AgSbTe2 (P4/mmm): calculated and measured properties

Volume: lab: 27.91 Å³/atom (293 K, diffraction) | calculated: r2SCAN 28.17 Å³/atom; SevenNet-l3i5 (machine-learned potential) 28.75 Å³/atom; r²SCAN+rVV10 27.71 Å³/atom; PBE 28.64 Å³/atom; PBEsol 27.06 Å³/atom; MACE-MPA-0 (machine-learned potential) 28.94 Å³/atom
Lattice constant a: lab: 4.29 Å (293 K, diffraction) | calculated: r2SCAN 4.297 Å
Lattice constant c: lab: 6.067 Å (293 K, diffraction) | calculated: r2SCAN 6.053 Å